When Ga₄Al₂PSb₅ in P3m1 is calculated with DFT-r2SCAN, the lattice parameter a is 4.250 Å, the cell length c is 21.07 Å, the density is 4.901 g/cm3, the average nearest-neighbour interatomic distance is 2.580 Å, the shortest Sb–X distance (X in the first shell) is 2.623 Å and the first-shell Sb bond distance (max.) is 2.685 Å.

When Sr₂PdAl in R3m is calculated with DFT-r2SCAN, the lattice parameter a is 4.381 Å, the cell length c is 25.00 Å, the density is 3.700 g/cm3 and the average nearest-neighbour interatomic distance is 2.934 Å.

Experiment gives Sc6TeO12 (rhombohedral, R-3) at ambient pressure a = 9.245, c = 8.734 Å (298 K, powder XRD). We ran DFT-HSE06 on Sc₆TeO₁₂ in R-3 (at a pressure of 8 GPa) and found that its lattice parameter a is 9.131 Å, its cell length c is 8.622 Å, its density is 4.715 g/cm3, its average nearest-neighbour interatomic distance is 1.972 Å, its shortest O–X distance (X in the first shell) is 1.897 Å and its first-shell O bond distance (max.) is 2.203 Å.

When CdAl4SbAs3Se in Pm (+0.75% biaxial strain in the (100) plane) is calculated with DFT-HSE06, the lattice parameter a is 7.119 Å, the unit-cell edge length b is 4.158 Å, the cell length c is 17.31 Å, the density is 4.226 g/cm3, the average nearest-neighbour interatomic distance is 2.493 Å and the shortest Cd–X distance (X in the first shell) is 2.612 Å.

When Pt₂BiSbAs₂ in P2₁ is calculated with DFT-r2SCAN, the lattice parameter a is 6.327 Å, the unit-cell edge length b is 6.327 Å, the cell length c is 6.327 Å, the density is 11.42 g/cm3, the average nearest-neighbour interatomic distance is 2.582 Å and the lattice parameter β (conventional cell) is 91.20 °.

When VW₂Si₆ in Immm (under uniaxial strain of +1.6% in the [100] direction) is calculated with DFT-r2SCAN, the lattice parameter a is 3.240 Å, the unit-cell edge length b is 7.775 Å, the cell length c is 9.469 Å, the density is 8.176 g/cm3, the average nearest-neighbour interatomic distance is 2.563 Å and the shortest V–X distance (X in the first shell) is 2.568 Å.

We ran DFT-PBEsol on Fe₃In₄ in C2/m (at a pressure of 4 GPa) and found that its lattice parameter a is 11.78 Å, its unit-cell edge length b is 4.186 Å, its cell length c is 5.333 Å, its density is 8.585 g/cm3, its average nearest-neighbour interatomic distance is 2.532 Å and its shortest In–X distance (X in the first shell) is 2.561 Å.

When GaSbSe in Cm (at 1 GPa) is calculated with r²SCAN+rVV10, the lattice parameter a is 15.27 Å, the unit-cell edge length b is 3.882 Å, the cell length c is 6.248 Å, the density is 5.293 g/cm3, the average nearest-neighbour interatomic distance is 2.503 Å and the shortest Se–X distance (X in the first shell) is 2.436 Å.

In the lab, CH4N2S (P21/c) shows a = 4.237, b = 7.145, c = 13.009 Å (300 K, synchrotron X-ray powder diffraction, on the paper's own axes). In the lab, CH4N2S (P21/c) at ambient pressure shows a density of 1.3 g/cm³ (printed as specific gravity). We ran HSE06+D3 on CH₄N₂S in P2₁/c (at a pressure of 4 GPa) and found that its lattice parameter a is 3.672 Å, its unit-cell edge length b is 6.587 Å, its cell length c is 13.04 Å, its density is 1.608 g/cm3, its average nearest-neighbour interatomic distance is 1.138 Å and its shortest S–X distance (X in the first shell) is 1.613 Å.

We ran DFT-r2SCAN on Ti₃Fe₄Ga in P4/mmm (+1.5% (001) biaxial strain) and found that its lattice parameter a is 2.974 Å, its cell length c is 11.46 Å, its density is 7.155 g/cm3, its average nearest-neighbour interatomic distance is 2.532 Å, its shortest Ga–X distance (X in the first shell) is 2.524 Å and its first-shell Ga bond distance (max.) is 2.974 Å.

When BaSrCrNbO6 in F-43m (spins ferromagnetic) is calculated with DFT-r2SCAN, the lattice parameter a is 7.979 Å, the density is 6.092 g/cm3 and the average nearest-neighbour interatomic distance is 2.157 Å.

When W₄S₆TeSe in Pm is calculated with r²SCAN+D3(BJ), the lattice parameter a is 5.584 Å, the unit-cell edge length b is 3.228 Å, the cell length c is 12.90 Å, the density is 8.182 g/cm3, the average nearest-neighbour interatomic distance is 2.444 Å and the lattice parameter β (conventional cell) is 98.27 °.